First-principles data

rock-salt bismuth monoselenide by PET-OMat-S (machine-learned potential) → volume 29 A^3/atom [measured: volume 26.87 Å³/atom (diffraction)]
LiZnSb (lithium zinc antimonide) (P4/nmm), +1.5% (100) biaxial strain by r2SCAN → volume 21 A^3/atom
CsFeS2 (Immm), +1.5% uniaxial strain along [010], other dimensions held by PBEsol → largest local magnetic moment (spin contribution) 3.098 μB
Ga2AlSbAs2 (I-4m2) by PBE+D4 → reciprocal of the direction-averaged inverse hole effective mass 0.076 mₑ
GeSi4 (R3m), shear strain of +1.12% between the [11-20] and [1-100] directions by PBEsol → mean nearest-neighbour (NN) spacing 2.358 Å, minimum first-shell coordination distance d_min of Ge 2.377 Å, first-shell Ge bond distance (max.) 2.401 Å
Mo (Im-3m) by WC → electronic DOS in a window of about ±0.2 eV centered on the Fermi energy 0.616 states/eV per atom, average v_F 8.058 10⁵ m/s
SnMgO2 (P4mm), at 2 GPa by PBE+D3(BJ) → calculated minimum direct band gap 1.761 eV
TiNi2In (Fm-3m), -0.75% biaxial strain in the (001) plane by LDA → calculated band gap 0.0 eV